Simulation summary

With MACE-MPA-0 (machine-learned potential), we obtain for WMoN2 (R3) a bulk modulus B0 of 445 GPa.

Calculations on cubic BaZrO3 (Pm-3m) with MACE-MPA-0 (machine-learned potential) yield a bulk modulus B0 of 150 GPa.

Calculations on CsCl-type ScAg with r2SCAN yield a bulk modulus B0 of 89 GPa.

With MACE-MPA-0 (machine-learned potential), we obtain for CoRuNi2Si4 (cobalt ruthenium nickel silicide) (Pm) a bulk modulus B0 of 169 GPa.

Calculations on CdZnSn2O6 (R3) with MACE-MPA-0 (machine-learned potential) yield a bulk modulus B0 of 129 GPa.

Calculations on HfMoC (hafnium molybdenum carbide) (Pnma) with MACE-MPA-0 (machine-learned potential) yield a bulk modulus B0 of 186 GPa.

With SevenNet-0 (machine-learned potential), we obtain for Ag2ZnSnTe4 (Aem2) a bulk modulus B0 of 34 GPa.

In the lab, SrH2 (P63/mmc) shows a bulk modulus of 42.4 GPa (extrapolated to zero pressure from above about 7 GPa, at room temperature, by x-ray diffraction under compression, on a powder). With MACE-MPA-0 (machine-learned potential), we obtain for cotunnite-type SrH2 a bulk modulus B0 of 34 GPa.

With PET-OMat-S (machine-learned potential), we obtain for intermetallic Pd5CuSn6 (P-3m1) a bulk modulus B0 of 92 GPa.

With MACE-MPA-0 (machine-learned potential), we obtain for Ni4Au3Ag2Sn3 (P-3m1) a bulk modulus B0 of 112 GPa.

Calculations on LuAl3O6 (lutetium aluminum oxide) (R3) with PBEsol yield a bulk modulus B0 of 201 GPa.

Calculations on OsSe2 (osmium selenide) (Pnnm) with PET-OMat-S+D3(BJ) (machine-learned potential) yield a bulk modulus B0 of 159 GPa.

With LDA, we obtain for Ca3AsBr3 (Pm-3m) a bulk modulus B0 of 42 GPa.

In the lab, unstrained InP (F-43m) shows a bulk modulus of 71 GPa (from measured elastic constants). With PET-MAD-S 1.6 (machine-learned potential), we obtain for InP (indium phosphide) (P6_3mc) (at the lattice parameters of InAs) a bulk modulus B0 of 44 GPa.

Calculations on Y2ScInN4 (C2/m) with PBEsol yield a bulk modulus B0 of 179 GPa.

With MACE-MPA-0 (machine-learned potential), we obtain for CrB-type ThPt a bulk modulus B0 of 115 GPa.